First-principles data

With DFT-PBEsol, we obtain for andalusite (Al2O5Si) (+4.5% uniaxial strain along [001]) a volume per atom of 11.0 Å^3/atom. When unstrained Al2O5Si (Pnnm) is measured, the volume is 10.71 Å³/atom (295 K, diffraction). With DFT-PBEsol, we obtain for BaSrPb2O6 in P4/mmm a formation enthalpy of -1.73 eV/atom. Calculations on CaNa in #123 with DFT-r2SCAN yield a volume per atom of 40.2 Å^3/atom. Calculations on ordered Mo0.5W0.5 in #35 with DFT-PBEsol yield a crystal density of 14.95 g/cm³, an average nearest-neighbor distance of 2.714 Å, a lattice constant a of 3.145 Å, a unit-cell parameter b of 4.457 Å, a c-axis length of 13.30 Å and a mean distance between the Mo site and its first-shell neighbors of 2.861 Å.